Simulation summary

HSE06 predicts that Be₂MgS₃ (Cc) has a volume of 16.8 Å³ per atom.
r2SCAN predicts that Mg₂Si₂AsP₃ (C2) has a density of 2.64 g/cm³, an energy above competing phases of 3 meV/atom and a cohesive energy of 3.72 eV/atom.
r2SCAN+rVV10 gives Ba₂GeP₂ (P2₁/c) a bulk modulus of 42 GPa.
r2SCAN predicts that SnAlV₄ (Cmmm) has a volume of 15.3 Å³ per atom.
r2SCAN gives zinc-blende boron nitride a magnetic moment of 0.00 μB per atom.
AMSET without the carriers' screening of phonons (r2SCAN's bands fitted to HSE06's, with spin-orbit coupling) predicts that InGeTe₃ (R-3) (temperature: 600, bands: hse06, carriers: holes, doping: 19) has a Seebeck coefficient with 10¹⁹ holes per cm³ at 600 K by AMSET of 351 μV/K, a peak power factor with holes at 600 K by AMSET of 14.3 μW/(cm K²), a peak power factor with holes at 600 K by AMSET along the best axis of 17.7 μW/(cm K²), a ratio of the best axis's peak power factor with holes at 600 K by AMSET to the worst axis's at that doping of 2.1 and a peak figure of merit with holes at 600 K for an assumed lattice of 0.62.
HSE06 predicts that CuYOSe (P4/nmm) has a volume of 16.5 Å³ per atom.
r2SCAN gives wurtzite-stannite copper zinc germanium sulfide a density of 4.40 g/cm³, an energy above competing phases of 6 meV/atom and a cohesive energy of 3.67 eV/atom. As measured, it has a density of 4.35 g/cm³ (orthorhombic wurtz-stannite, calculated from X-ray cell).
r2SCAN+rVV10 gives La₂Sb (I4/mmm) a volume of 32.5 Å³ per atom. Experimentally, La2Sb (I4/mmm) has a volume of 32.32 Å³/atom (diffraction).
r2SCAN gives Au₂Yb (I4/mmm) a density of 15.07 g/cm³, an energy above competing phases of -38 meV/atom, a cohesive energy of 3.78 eV/atom and a states at Fermi level of 1.49 per eV per atom.
r2SCAN gives Hf4BN3 (P4/mmm) a formation energy of -1.63 eV per atom.
time-dependent r2SCAN predicts that HfGdB₄ (P6/mmm) has a main peak of electron energy loss by TDDFT of 20.9 eV.
r2SCAN+rVV10 gives BiHgLi₂ (Fm-3m) a formation energy of -0.41 eV per atom.
HSE06+D3 gives Sn3Se4 (R-3m) a volume of 25.1 Å³ per atom.
r2SCAN+D4 gives PtSeS (P3m1) a lattice thermal conductivity in r2SCAN with dispersion forces at 300 K in the best direction of 85.8 W/(m K).
r2SCAN gives MoHfSb₄ (Cm) a free path beyond which half of the heat is carried at 300 K by the Boltzmann equation in r2SCAN of 44.8 nm and a share of the heat-carrying phonons' scattering that is by four-phonon collisions at 300 K by the Boltzmann equation in r2SCAN of 3.0 %.
r2SCAN predicts that the (321) surface of CuNiZr₄ (I422) (no spin) has a surface energy of 1.91 J/m².
HSE06 predicts that Ga₃CuAs₂Se₂ (P-4m2) has a calculated band gap of 1.04 eV.
Boltzmann equation in the hybrid HSE06, with O's mass set to 64 predicts that phosphorus oxynitride (I2₁2₁2₁) (temperature: 300, mass of: O, mass: 64.0) has a mean lattice thermal conductivity at 300 K by the Boltzmann equation in HSE06, with one element's mass changed of 27.10 W/(m K), a lattice thermal conductivity in its best direction at 300 K by the Boltzmann equation in HSE06, with one element's mass changed of 33.09 W/(m K), a lattice thermal conductivity in its worst direction at 300 K by the Boltzmann equation in HSE06, with one element's mass changed of 23.61 W/(m K), a ratio of the best direction's lattice thermal conductivity to the worst's at 300 K by the Boltzmann equation in HSE06, with one element's mass changed of 1.40, a mean lattice thermal conductivity with one isotope of each element at 300 K by the Boltzmann equation in HSE06, with one element's mass changed of 27.16 W/(m K) and a mean width of the phonons, as a share of their frequency, at 300 K by the Boltzmann equation in HSE06, with one element's mass changed of 0.69 %.
Meep, on r2SCAN+rVV10 with the gap of G₀W₀@r2SCAN predicts that Cu₂Sr₄O₇ (P2₁/c) (gap: G0W0, wavelength: 633, pitch: 285, height: 316) has an efficiency of a flat lens's zone at 633 nm of 81.8 %.
r2SCAN predicts that Bi₂Pt₃Se₂ (I2₁3) has a formation energy of -0.34 eV per atom.
the Boltzmann equation for a metal (r2SCAN, scaled by Ziman's formula, with PBEsol's spin-orbit correction) gives OsZr₆Sb₂ (P-62m) a phonon-limited resistivity at 77 K by Ziman's formula in r2SCAN, with any correction for spin-orbit coupling of 35.32 μΩ cm.
the Bethe-Salpeter equation for an X-ray absorption spectrum (on r2SCAN's bands) predicts that GaInAg₂S₄ (I-4) has a cross-section at the first peak of the S K edge by the Bethe-Salpeter equation of 0.23 Mb.
AMSET without the carriers' screening of phonons (r2SCAN's bands fitted to HSE06's, without spin-orbit coupling) predicts that ordered Mg₀.₇₅Zn₀.₂₅Te (P-43m) (temperature: 900, bands: hse06, carriers: holes, doping: 19) has a Seebeck coefficient with 10¹⁹ holes per cm³ at 900 K by AMSET of 561 μV/K, a peak power factor with holes at 900 K by AMSET of 21.8 μW/(cm K²), a peak power factor with holes at 900 K by AMSET along the best axis of 21.8 μW/(cm K²), a ratio of the best axis's peak power factor with holes at 900 K by AMSET to the worst axis's at that doping of 1.0 and a peak figure of merit with holes at 900 K for an assumed lattice of 1.12.
r2SCAN+U gives manganese orthotitanate (Pnma) (remark: without scattering by spins) a lattice thermal conductivity along a at 300 K by the Boltzmann equation in r2SCAN+U of 1.37 W/(m K), a lattice thermal conductivity along b at 300 K by the Boltzmann equation in r2SCAN+U of 2.71 W/(m K), a lattice thermal conductivity along c at 300 K by the Boltzmann equation in r2SCAN+U of 2.61 W/(m K), a lattice thermal conductivity in its best direction at 300 K by the Boltzmann equation in r2SCAN+U of 2.71 W/(m K) and a mean lattice thermal conductivity with one isotope of each element at 300 K by the Boltzmann equation in r2SCAN+U of 2.24 W/(m K).
r2SCAN predicts that the (211) surface of SnOs (P2₁3) (remark: may be polar) has a surface energy of 1.22 J/m².
r2SCAN gives Zr₂HfSi₂ (P4/mbm) a formation energy of -0.91 eV per atom.
optB86b-vdW gives NOBr (Pnma) a formation energy of -0.01 eV per atom.
r2SCAN predicts that ZnScGaO4 (P4122) has a formation energy of -2.57 eV per atom.
Meep, on r2SCAN+D4 predicts that Sb₈Se₃ (R-3m) has a wire-grid extinction ratio at 248 nm of 19.1 dB and a wire-grid transmittance at 248 nm of 48 %.
r2SCAN gives the (112) surface of NaBa4Cd3 (Pmmm) a work function of 2.52 eV.
phonons alone in PBEsol, at 300 K gives TbZrPt6 (P4/mmm) a mean free path of electrons at 300 K of 27.4 nm.